compound & symmetry & case & theory & computed band gap [eV] & measured \\
\hline
cubic CdSe & F$\bar{4}$3m, #216 & - & HSE06@PBE & 1.37 & band gap 1.7 eV (sphalerite, 300 K, direct) \\
6H-SiC & - & - & GGA-PBEsol & 1.91 & band gap 3.0 eV (6H, 300 K) \\
AlInP$_2$ & P$\bar{4}$m2, #115 & uniaxial [100] strain of -1.2% & r²SCAN & 1.81 & In0.5Al0.5P (zincblende random alloy, F-43m): smallest direct gap 2.6 eV (film, low-temperature optical absorption) \\
cristobalite-type BAsO4 & I-4 & at 3 GPa & PBE0@PBE & 7.63 & - \\
boron subarsenide (B$_6$As) & - & - & r²SCAN & 2.91 & band gap 3.2 eV \\
Re$_2$Nb & I4/mmm, #139 & - & DFT-LDA & 0.00 & - \\
antifluorite Li$_2$Se & Fm$\bar{3}$m, #225 & 8 GPa & HSEsol & 3.56 & - \\
MgZnSe2 & R-3m & -1.2% uniaxial strain along [0001] & HSE06@PBE & 1.16 & - \\
Mg$_2$BaSb$_2$ & P$\bar{3}$m1, #164 & - & HSE & 1.43 & - \\
w-BN & - & - & GFN1-xTB (tight binding) & 9.66 & BN (h-BN, P63/mmc): band gap 6.1 eV \\
HgZnTe$_2$ & P$\bar{4}$m2, #115 & - & mBJ & 1.05 & - \\
NaCl-type SrO & - & 9 GPa & GLLB-SC & 6.73 & SrO (Fm-3m) at ambient pressure: band gap 5.7 eV \\
ZnLiF$_3$ & Pm$\bar{3}$m, #221 & - & HSE06@PBE & 5.58 & - \\
spinel Al$_2$CdS$_4$ & - & - & HSE06@PBE & 3.52 & Al2CdS4 (I-4): optical gap 3.94 eV (assuming a direct transition, at 85 K, from optical transmittance and reflectance, on a single crystal) \\
zinc-blende AlP & - & -3% biaxial strain parallel to (001) & GGA-PBEsol & 1.18 & unstrained AlP (sphalerite, F-43m): band gap 2.5 eV (298 K) \\
rock-salt CaSe & - & 2 GPa & PBE+D3(BJ) & 1.88 & CaSe (NaCl type, Fm-3m) at ambient pressure: band gap 3.85 eV (single crystal, 2 K, indirect, X conduction band to Γ valence band) \\
AuCu3-type YIn3 & Pm-3m & - & WC & 0.00 & band gap 0 eV (L1_2, a metal, no gap) \\
rock-salt MgO & - & - & LDA (VWN) & 4.68 & band gap 8.0 eV (probably optical gap) \\
Mg2PI & R-3m & - & HSE06@PBE & 1.63 & - \\
zinc-blende InP & - & +2% equibiaxial strain in (110), other strain components zero & PBE0@PBE & 1.63 & unstrained InP (F-43m): band gap 1.34 eV (298 K) \\
InPd$_2$Au & P$\bar{3}$m1, #164 & in the unit cell of AuAg$_2$In & LDA+SOC & 0.00 & - \\
Al$_2$InN$_3$ & P3m1, #156 & - & GGA-PBE & 1.10 & - \\
matlockite-type PbFBr & - & - & LDA (VWN) & 2.38 & - \\
MgGeN$_2$ & P3m1, #156 & - & PBEsol+SOC & 0.20 & MgGeN2 (Pna21): band gap 4.28 eV (film, optical transmittance) \\
ZnTe & F-43m & +1% uniaxial strain along [111] & HSE & 2.22 & unstrained ZnTe (F-43m): band gap 2.26 eV (bulk) \\
hexagonal La2O2S & P-3m1 & +2.4% biaxial strain in the (0001) plane, other dimensions held & LAK & 3.44 & - \\
Mo & Im-3m & at 5 GPa & GGA-PBEsol & 0.00 & Mo (Im-3m) at ambient pressure: band gap 0 eV (a metal, no gap) \\
antifluorite Rb2Te & Fm-3m & - & HSE & 2.60 & Rb2Te (phase not stated): band gap 3.3 eV \\
GeSiC$_2$ & P$\bar{4}$m2, #115 & +1% biaxial strain parallel to (100) & HSE06@PBE & 2.27 & - \\
Zn$_2$SrAs$_2$ & P$\bar{3}$m1, #164 & - & GGA-PBE & 0.25 & - \\
PtNb & P6$_3$/mmc, #194 & - & GGA-PBEsol & 0.00 & PtNb (phase not stated): band gap 0 eV (a metal, no gap) \\
AlB2-type ZrB$_2$ & P6/mmm, #191 & - & BLYP & 0.00 & - \\